{"formula": "FeNb2S6", "sg": "C2/m", "xc": "r²SCAN+rVV10", "volume [Å³/atom]": 19}
{"formula": "CaSb2S4", "sg": "No. 5", "xc": "r²SCAN+rVV10", "volume [Å³/atom]": 25}
{"formula": "CsBa2UO5", "sg": "No. 71", "xc": "r²SCAN+U", "volume [Å³/atom]": 20}
{"formula": "Cu2CrTi3S8", "sg": "R-3m", "xc": "DFT-r2SCAN", "volume [Å³/atom]": 18}
{"formula": "K4SnBr6", "sg": "No. 167", "xc": "r²SCAN+rVV10", "volume [Å³/atom]": 34}
{"formula": "La3Mg2RuO9", "sg": "No. 14", "xc": "DFT-r2SCAN", "volume [Å³/atom]": 12}
{"formula": "Mg6ZnGa", "sg": "Amm2", "xc": "DFT-r2SCAN", "volume [Å³/atom]": 20}
{"formula": "Pb4SnF10", "sg": "No. 166", "xc": "DFT-r2SCAN", "volume [Å³/atom]": 17}
{"formula": "Ca2Ru12P7", "sg": "No. 174", "xc": "DFT-r2SCAN", "volume [Å³/atom]": 14}
{"formula": "Sr2InIrO6", "sg": "No. 225", "xc": "DFT-r2SCAN", "volume [Å³/atom]": 13}
{"formula": "Ag2TiGeO5", "sg": "No. 36", "xc": "DFT-r2SCAN", "volume [Å³/atom]": 12}
{"formula": "C2H7NO3S", "sg": "No. 14", "xc": "r²SCAN+rVV10", "volume [Å³/atom]": 8, "experiment": "volume 8.54 Å³/atom (120 K, diffraction)"}
{"formula": "CsK4Pd3F12", "sg": "Im-3", "xc": "DFT-r2SCAN", "volume [Å³/atom]": 19}
{"formula": "Ba2Te3", "sg": "No. 141", "xc": "r²SCAN+rVV10", "volume [Å³/atom]": 37}
{"formula": "Fr2YInI6", "sg": "No. 225", "xc": "r²SCAN+rVV10", "volume [Å³/atom]": 49}
{"formula": "C4H8N2O5", "sg": "No. 62", "xc": "r²SCAN+rVV10", "volume [Å³/atom]": 8, "experiment": "volume 9.21 Å³/atom (230 K, diffraction)"}
{"formula": "Ba3P2", "sg": "No. 122", "xc": "r²SCAN+rVV10", "volume [Å³/atom]": 35}
{"formula": "VFeRhPt", "sg": "No. 47", "xc": "DFT-r2SCAN", "volume [Å³/atom]": 14}
{"formula": "C20H12Cd3N2O12", "sg": "No. 2", "xc": "r²SCAN+rVV10", "volume [Å³/atom]": 10}
{"formula": "Cs2Y2US6", "sg": "No. 12", "xc": "r²SCAN+rVV10", "volume [Å³/atom]": 31}
{"formula": "Ba5Ni2", "sg": "No. 15", "xc": "DFT-r2SCAN", "volume [Å³/atom]": 41}
{"formula": "Li2BiNpSe4", "sg": "No. 10", "xc": "DFT-r2SCAN", "volume [Å³/atom]": 25}
{"formula": "LaMg6Cu2", "sg": "P4/mmm", "xc": "DFT-r2SCAN", "volume [Å³/atom]": 22}
{"formula": "Ni(IO3)2", "sg": "P21", "xc": "DFT-r2SCAN", "volume [Å³/atom]": 15}
{"formula": "Hg2Zn2O2(SO4)2·H2O", "sg": "Pbcm", "xc": "DFT-r2SCAN", "volume [Å³/atom]": 12, "experiment": "volume 11.77 Å³/atom (diffraction)"}
{"formula": "NaYUS4", "sg": "No. 74", "xc": "r²SCAN+rVV10", "volume [Å³/atom]": 27}
{"formula": "Tl3Y(PO4)2", "sg": "No. 164", "xc": "DFT-r2SCAN", "volume [Å³/atom]": 16}
{"formula": "Rb2ZnF6", "sg": "Fm-3m", "xc": "DFT-r2SCAN", "volume [Å³/atom]": 17}
{"formula": "Ni3CuO", "sg": "Pm-3m", "xc": "DFT-r2SCAN", "volume [Å³/atom]": 10}
{"formula": "Rb3CuO2", "sg": "No. 14", "xc": "DFT-r2SCAN", "volume [Å³/atom]": 24, "experiment": "volume 23.79 Å³/atom (diffraction)"}
{"formula": "Pd15Bi4Sb", "sg": "P4/mmm", "xc": "DFT-r2SCAN", "volume [Å³/atom]": 17}
{"formula": "C14H18", "sg": "No. 14", "xc": "r²SCAN+rVV10", "volume [Å³/atom]": 8, "experiment": "volume 8.65 Å³/atom (diffraction)"}